CMo<sub>2</sub>ReSi (Cmcm, no. 63) by r2SCAN meta-GGA → magnetization M 0.00 μB/atom
niobium dioxyfluoride (P3m1, no. 156) by r2SCAN meta-GGA → ρ 3.65 g/cm^3, atomisation energy per atom 6.29 eV per atom [expt.: NbO2F (Pm-3m): density = 4 g/cm³]
AgC<sub>2</sub>ISc<sub>4</sub> (P-6m2, no. 187) by r²SCAN+rVV10 (remark: the magnetic order is undecided) → maximum on-site magnetic moment 0.09 μ_B, J<sub>s</sub> 0.05 T, abs(P(E<sub>F</sub>)) 24 %
N<sub>2</sub>Zr<sub>3</sub> (Immm, no. 71) by DFT (PBEsol) → electrical resistivity of a square nanowire 8 nm wide at 300 K 20.7 μΩ·cm
Li<sub>2</sub>NiO<sub>3</sub> (C2/m, no. 12) by HSE06 hybrid DFT → calculated electronic band gap 2.89 eV
AcBr<sub>6</sub>La (P-6, no. 174) by PBEsol, harmonic → lowest Γ-point optical phonon frequency (PBEsol, negative if imaginary) 65 1/cm, GGA-PBEsol frequency of the top Gamma-point phonon excluding the LO shift 153 1/cm, lowest phonon frequency at cell-doubling q-points (PBEsol, negative if imaginary) 24 1/cm, largest imaginary phonon frequency from PBEsol (shown as negative, 0 if none) 0 1/cm, highest phonon frequency calculated with PBEsol 174 1/cm, mean vibrational frequency calculated with the PBEsol functional 102 1/cm
Ba<sub>4</sub>Bi<sub>3</sub> (I-43d, no. 220) by r²SCAN+rVV10 → ΔH<sub>f</sub> -1.17 eV per atom
Li4SrN2 (I41/amd) by HSE06 hybrid DFT → calculated electronic band gap 1.86 eV
BrCl<sub>2</sub>InRb<sub>2</sub> (P4/nmm, no. 129) by optB86b-vdW → ΔH<sub>f</sub> -1.65 eV per atom
beryllium sulfide (P6<sub>3</sub>mc, no. 186) by rev-vdW-DF2 → volume per atom 14.4 Å³/atom
Ag<sub>2</sub>BaGeS<sub>4</sub> (I222, no. 23) by r²SCAN+rVV10 → ρ 4.93 g/cm^3, energy above the lowest-energy combination of other phases -33 meV atom⁻¹, atomisation energy per atom 4.05 eV per atom [expt.: Ag2BaGeS4 (tetragonal, I-42m): density = 4.93 g/cm³ (calculated from X-ray cell)]
MgPt (P4/mmm) by DFT (PBEsol) → ΔH<sub>f</sub> -0.82 eV per atom [expt.: MgPt (P213): formation enthalpy = -157 kJ/mol (give or take 0.022, at 298 K, by solution calorimetry)]
Ag<sub>2</sub>CaMg (Fm-3m, no. 225) by DFT (PBEsol) → magnetization M 0.00 μB/atom
Bi<sub>2</sub>Hf<sub>3</sub>ReZr<sub>3</sub> (Amm2, no. 38) by r2SCAN meta-GGA → volume per atom 22.6 Å³/atom
Ba3In2UO9 (P-3m1) by r²SCAN+rVV10 → ρ 7.40 g/cm^3, energy above the lowest-energy combination of other phases -34 meV atom⁻¹, atomisation energy per atom 5.81 eV per atom
ordered Ba<sub>0.5</sub>Sr<sub>0.5</sub>O (P6<sub>3</sub>/mmc, no. 194) by a calculation of effective masses (r²SCAN on HSE06's structure, without spin-orbit coupling) → absolute VBM offset between spin channels 0.00 eV